Simulation summary

A Co-on-Ga substitution (CoGa) in Ag2Ga2TeS3 in C2 was studied in r2SCAN with HSE06 band edges, where its unpaired electrons (charge 0) equals 4 and its unpaired electrons (charge -1) equals 3.
Eu3As2S8 (01-12) in R-3c (2 S termination above Eu) was studied in r2SCAN+rVV10, where its surface energy equals 0.37 J/m2.
An O-on-P substitution (OP) in Cu2P7 in C2/m (crystallographic position 8j, x/a = 0.12, y/b = 0.34, z/c = 0.17) was studied in HSE06 hybrid DFT, where its transition level above valence band (0/-1) equals 0.72 eV and its transition level below conduction band (0/-1) equals 0.56 eV.
Within r2SCAN+rVV10 with HSE06 band edges, Co on Cu's site in BaYCuSe3 in Cmcm (remark: further charges may be stable) is found to have a zero phonon line (hole capture at charge 0) of 0.90 eV, a relaxation energy (hole capture at charge 0) of 0.35 eV, a mean phonon energy (hole capture at charge 0) of 20 meV, a lower bound on the Huang Rhys factor (hole capture at charge 0) of 17.3, a classical barrier to nonradiative capture (hole capture at charge 0) of 0.22 eV and an emission peak if radiative (hole capture at charge 0) of 0.56 eV.
Within r2SCAN meta-GGA, CaAu2 (001) in Imma (Ca termination above 2 Au) is found to have a tensile surface stress averaged over directions of 0.7 N/m.
An O-on-F antisite (OF) in SbOF3 in P-1 (on the 2i (0.23, 0.56, 0.52) site) was studied in r2SCAN+rVV10 with HSE06 band edges (remark: further charges may be stable), where its transition level above valence band (0/-1) equals 2.30 eV and its transition level below conduction band (0/-1) equals 2.60 eV.
Within r2SCAN meta-GGA, TmRuB2 (100) in Pnma (Ru termination above 2 B) is found to have a work function of 4.20 eV.
TlRuBr6 in C2/m was studied in HSE06 hybrid DFT, where its computed layer band gap equals 1.47 eV.
Within r2SCAN+rVV10 with HSE06 band edges, a S-on-Cl substitution (SCl) in TlRe3Se4Cl2 in P-1 (Wyckoff position 2i (0.08, 0.92, 0.24), at the chemical potential limit that most favours the defect) is found to have a formation energy with Fermi level at valence band top (charge -1) of 1.96 eV.
A Ti-on-Nb substitution (TiNb) in MgNb2O6 (magnesium niobate) in Pbcn was studied in r2SCAN with HSE06 band edges, where its transition level above valence band (+3/+2) equals 0.70 eV, its transition level below conduction band (+3/+2) equals 4.50 eV, its transition level above valence band (+2/+1) equals 0.79 eV and its transition level below conduction band (+2/+1) equals 4.41 eV.
A Ti-on-Nb substitution (TiNb) in langasite-type Ca3Al3NbSi2O14 was studied in r2SCAN with HSE06 band edges (remark: further charges may be stable), where its zero phonon line (electron capture at charge 0) equals 3.93 eV, its relaxation energy (electron capture at charge 0) equals 1.43 eV, its mean phonon energy (electron capture at charge 0) equals 63 meV, its lower bound on the Huang Rhys factor (electron capture at charge 0) equals 22.5, its classical barrier to nonradiative capture (electron capture at charge 0) equals 1.10 eV and its emission peak if radiative (electron capture at charge 0) equals 2.51 eV.
A Ti-on-Mg antisite (TiMg) in ordered inverse spinel magnesium orthotitanate (site 4a: 0 0.25 0) was studied in r2SCAN with HSE06 band edges, where its emission width at 300 K (hole capture at charge +1) equals 0.64 eV.
A neutral O monovacancy (VO) (on the site with bonds of Zr 2.15, Zr 2.17, Zr 2.26, Zr 2.27 Å) in ZrO2 (zirconium dioxide) (monoclinic, neutral charge state) was studied in RPA+ on HSE06's orbitals (remark: this method missed its lab check), where its formation energy (against half a free O2 molecule) equals 6.61 eV.
A complex of a Ge-on-La substitution and an O self-interstitial (Ge_{La}–O_{i}) in hexagonal lanthana was studied in PBE0, where its transition level above valence band (+3/+2) equals 1.14 eV, its transition level above valence band (+2/+1) equals 1.26 eV and its transition level above valence band (+1/-1) equals 2.07 eV.
Within r2SCAN meta-GGA, tetragonal barium molybdate is found to have a volume of 16.8 Å³/atom. In experiments on it, the volume is 16.67 Å³/atom (298 K, diffraction).
Within r2SCAN+rVV10 with HSE06 band edges, Sn on Sb's site in příbramite (CuSbSe2) in Pnma (in the growth that favours it most) is found to have a formation energy with Fermi level at valence band top (charge 0) of 0.85 eV and a formation energy with Fermi level at valence band top (charge -1) of 0.88 eV.